DFT results

AlCu$_4$, (110) slab, ~12 Å thick ({210} of the parent cubic lattice), outermost Cu replaced by Ir
functional: HISS
calculated band-gap energy: 0.00 eV

BaSr2Ag6 in P6/mmm
functional: HSE06 hybrid DFT
calculated band-gap energy: 0.00 eV

BaSrPdAl in R3m
functional: HSE03
calculated band-gap energy: 0.00 eV

Fe$_3$N$_2$ in #62, (0 0 1)-oriented surface, 16.5 Å thick
functional: HISS
calculated band-gap energy: 0.00 eV

Ti$_2$As in #62, (0 0 1)-oriented surface, 12.2 Å thick
functional: HSE06 hybrid DFT
calculated band-gap energy: 0.00 eV

NbZr$_3$Hf, (010) slab, film thickness ~14 Å, plane indexed on the ordered lattice
functional: HSE06 hybrid DFT
calculated band-gap energy: 0.00 eV

NbRuCu in I4mm, (110) surface, 9.1 Å film
functional: HISS
calculated band-gap energy: 0.00 eV

CaRu$_2$BSnSi in #99
functional: r2SCAN meta-GGA
calculated band-gap energy: 0.00 eV

WMoZrO$_8$ in #9
functional: DFT-LDA
calculated band-gap energy: 3.02 eV

Sn$_2$BaGe in #121
functional: HSE06 hybrid DFT
calculated band-gap energy: 0.00 eV

Sn$_4$CuAuCo$_2$ in #164
functional: HISS
calculated band-gap energy: 0.00 eV

Cu$_3$RuY$_4$ in #123, (1 1 0)-oriented surface, 9.6 Å thick
functional: HSE06 hybrid DFT
calculated band-gap energy: 0.00 eV

Fe$_2$P (diiron phosphide) in #62, (0 0 1)-oriented surface, 12.9 Å thick
functional: rMS-RPBEl
calculated band-gap energy: 0.00 eV
measured: bulk Fe2P (P-62m): band gap = 0 eV (metallic, no gap)

VTeI in #11
functional: HSEsol
remark: doubtful: the run may have ended in a false, metastable or unconverged electronic or spin state
calculated band-gap energy: 0.97 eV

Co3Cu2Al8 in Cmmm, (110) surface, 13.1 Å film
functional: r2SCAN+rVV10
calculated band-gap energy: 0.00 eV

La$_2$OS$_2$ in #36, (0 1 0)-oriented surface, 22.9 Å thick
functional: HISS+SOC
calculated band-gap energy: 3.22 eV